DFT results

formula & symmetry & system & observed & functional & remark & result \\
\hline
InGa$_{2}$Al$_{2}$N$_{5}$ & Cm & +0.8% uniaxial deformation along [001] & - & DFT (PBEsol) & - & mean atomic volume 12 Å³ per atom \\
cubic perovskite LaAlO$_{3}$ & - & +0.8% (001) biaxial strain & - & DFT (PBE) & doubtful & harmonic mean of the directional hole effective masses 0.918 m_e \\
MgZn2O3 & Imm2 & - & MgZn2O3 (alloy, P63mc): band gap 3.99 eV (film, optical transmission) & DFT (PBEsol) & - & computed energy band gap 1.4 eV \\
TiPt2CoSi4 & Pm & - & - & DFT (PBE) & - & lattice parameter along the a axis 5.457 Å; cell length b 3.491 Å; unit-cell edge length c 6.155 Å; mass density 8.629 g/cm3; average nearest-neighbour interatomic distance 2.404 Å; conventional unit-cell parameter β 90.15 degrees \\